AsBaO6SrY (F-43m, cubic) by DFT (PBEsol) -> calculated min. direct gap 3.796 eV
BaBiGa (P3m1, trigonal) by HSE06 hybrid DFT -> calculated min. direct gap 0.733 eV
hexagonal Si2W, uniaxial [11-20] strain of +1.6% by SCAN -> calculated min. direct gap 0.799 eV
BaLa2O6Ti (C2/m, monoclinic) by r2SCAN meta-GGA -> calculated min. direct gap 3.464 eV
Br4Cs2InK (P2/m, monoclinic), 1.5 GPa by HSE06 hybrid DFT -> calculated min. direct gap 3.810 eV
CdHgS4Zn2 (Cm, monoclinic), uniaxial [010] strain of -1.5% by sX-LDA -> calculated min. direct gap 1.677 eV
AlAsGeSe (P3m1, trigonal), same cell size and shape as AlAsSiSe by HSE06+D3 -> calculated min. direct gap 2.230 eV
wurtzite MgTe (P63mc), +1.5% biaxial strain in the (0001) plane, other dimensions held by HSE06 hybrid DFT -> calculated min. direct gap 3.109 eV, energy relative to the unstrained structure 3.912 meV atom⁻¹, half-trace of the in-plane stress tensor (compression negative) 1.231 GPa; vs measured: unstrained MgTe (β, wurtzite, P63mc): band gap 3.49 eV (direct)
InN8Sc7 (P4/mmm, tetragonal) by PBE0 -> calculated min. direct gap 1.746 eV
GaLiSe4Si (I-4, tetragonal) by r2SCAN meta-GGA -> calculated min. direct gap 3.215 eV
InAl3N4 (P3m1) by HSEsol -> calculated min. direct gap 2.534 eV
CaSeTe3Zn3 (R3m, rhombohedral), under biaxial strain of +1.6% in the (0001) plane by HSE06 hybrid DFT -> calculated min. direct gap 2.172 eV
AgCNS (R3m, rhombohedral) by DFT (PBEsol) -> calculated min. direct gap 2.525 eV
Ga3AlAs4 (Pmm2) by SCAN0 -> calculated min. direct gap 2.401 eV; vs measured: Ga0.75Al0.25As (alloy, F-43m): band gap 1.81 eV (film, 300 K, direct, reflectivity)
LuRhF6 (R-3) by BLYP -> calculated min. direct gap 1.822 eV
HgMgSe2 (I-42d, tetragonal), under uniaxial strain of +2% in the [001] direction, other dimensions fixed by TM -> calculated min. direct gap 0.996 eV
MgZn3Se4 (Pmm2) by HSE06 hybrid DFT -> calculated min. direct gap 2.659 eV, hole conductivity effective mass (directional harmonic mean) 0.341 m₀
GaIn4N5 (R-3m, rhombohedral), same cell size and shape as Sc4GaN5 by HLE17 -> calculated min. direct gap 1.220 eV; vs measured: Ga0.2In0.8N (alloy, P63mc): band gap 0.98 eV (film, 10 K, photoluminescence)
NaO4Rb2Tc (I-4, tetragonal) by r2SCAN-L -> calculated min. direct gap 0.959 eV
AlPSSi (P3m1, trigonal), same cell size and shape as AlAsSiS by TASK -> calculated min. direct gap 2.781 eV
Ba4BrFN2 (R-3m, rhombohedral) by PBEsol0 -> calculated min. direct gap 2.506 eV, modulus of rigidity (Hill average) 23.03 GPa, polycrystalline Young's modulus (Hill) 59.87 GPa, C11 82.29 GPa, C12 34.86 GPa, C13 33.64 GPa
Cs3F2H (P-3m1, trigonal) by HSE06 hybrid DFT -> calculated min. direct gap 4.588 eV
O4SnZr (Cmmm, orthorhombic), 8 GPa by AK13 -> calculated min. direct gap 3.376 eV
O6ScSr2Ta (P4/mmm, tetragonal) by ωB97X -> calculated min. direct gap 9.611 eV
GaAl2As3 (P3m1), on the lattice of InAl2As3 by r2SCAN meta-GGA -> calculated min. direct gap 1.115 eV
PbSn4Te5 (R-3m) by r2SCAN meta-GGA -> calculated min. direct gap 0.315 eV
Mg2Na2O7Si2 (P-31m, trigonal) by HSE06 hybrid DFT -> calculated min. direct gap 5.816 eV
Hf2NbS12V5 (P1, triclinic), under biaxial strain of +1.2% in the (001) plane by DD-r2SCANH+SOC -> calculated min. direct gap 1.191 eV
CdS3TeZn3 (P3m1, trigonal), uniaxial [1-100] strain of -0.75% by HSE06 hybrid DFT -> calculated min. direct gap 1.074 eV, energy relative to the unstrained structure 0.291 meV atom⁻¹, σ (uniaxial, tension positive) -0.528 GPa
PbSe2Zn (P6_3mc, hexagonal) by HSE06 hybrid DFT -> calculated min. direct gap 1.930 eV
BiCu2LaO2Te2 (P4mm, tetragonal) by r2SCAN meta-GGA -> calculated min. direct gap 0.309 eV
Ca3Se2Te (P-3m1, trigonal), 3 GPa by SCAN -> calculated min. direct gap 2.634 eV